With BLYP, we obtain for CrHI in P63/mmc (on the lattice of VHI) a density of states within about 0.2 eV of the Fermi level of 0.267 states/eV per atom, a spin polarisation near the Fermi level of 100 % and a largest spin moment on one atom of 3.711 μB. Experiment gives unstrained GaInO3 (P63/mmc) a volume of 11.42 Å³/atom (diffraction). With PET-MAD-S 1.6 (machine-learned potential), we obtain for GaInO3 in R32, rhombohedral (-1% (0001) biaxial strain) a volume of 11 Å³/atom.